Simulation summary

formula & symmetry & system & functional & remark & result & expt. \\
\hline
InScO$_3$ & P3m1 & (11$\bar{2}$0) surface plane, thickness t = 11.8 Å & PBEsol & - & valence band maximum below the vacuum level 5.23 eV & - \\
hexagonal Laves phase YOs$_2$ & - & - & PBEsol & - & cell parameter a 5.251 Å; unit cell dimension c 8.805 Å & a = 5.303, c = 8.786 Å (MgZn2 type) \\
NbC & F-43m & (110) surface, 6.8 Å film & rev-vdW-DF2 & - & DOS near E$_F$ (about ±0.2 eV) 0.330 states/eV per atom & - \\
SnPb$_4$S$_3$Te$_2$ & Cm & neutral V$_\text{Pb}$ defect (site 1 of 4), supercell size: 30 atoms & PBE0@PBE & doubtful & computed largest energy gap near the Fermi level 0.926 eV & - \\
Ga3AlN2P2 & P3m1 & O substituting for N (next to 3 Al and 1 Ga), 1 in 8 & PBE & doubtful: it includes the strain energy of another functional's geometry & energy of substitution -1.73 eV & - \\
PdSeS & P2$_1$/c & Br$_\text{S}$ defect, 1-in-8 replacement & r2SCAN & doubtful: it includes the strain energy of another functional's geometry & energy of substitution 0.94 eV & - \\
ordered Ga$_{0.75}$Al$_{0.25}$N & P$\bar{4}$3m & neutral V$_\text{Ga}$ defect, relative to the pure elements, supercell of 32 atoms & LDA & doubtful: it includes the strain energy of another functional's geometry & E$_{form}$ 8.06 eV & - \\
ZnSnN$_2$ & P$\bar{6}$m2 & - & PBEsol & doubtful & DOS near E$_F$ (about ±0.2 eV) 0.107 states/eV per atom & - \\
ordered W$_{0.5}$Mo$_{0.5}$Se$_2$ & Pmmn & nanosheet, 2 monolayers & HSE06+D3(BJ)-ATM & - & computed bandgap energy 1.68 eV & W0.5Mo0.5Se2 (monolayer, P63/mmc): optical gap 1.57 eV (monolayer, 300 K, photoluminescence) \\
Cs$_2$AgYBr$_6$ & Fm$\bar{3}$m & neutral Cs$_\text{i}$ defect, supercell size: 30 atoms & PBEsol & doubtful & net spin magnetic moment per cell 0.925 μB & - \\
TiTa$_3$Mo$_4$ & Cmm2 & - & LDA & - & DOS near E$_F$ (about ±0.4 eV) 0.873 states/eV per atom & - \\
NbNiSi & F$\bar{4}$3m & - & LDA & - & cell parameter a 5.578 Å & - \\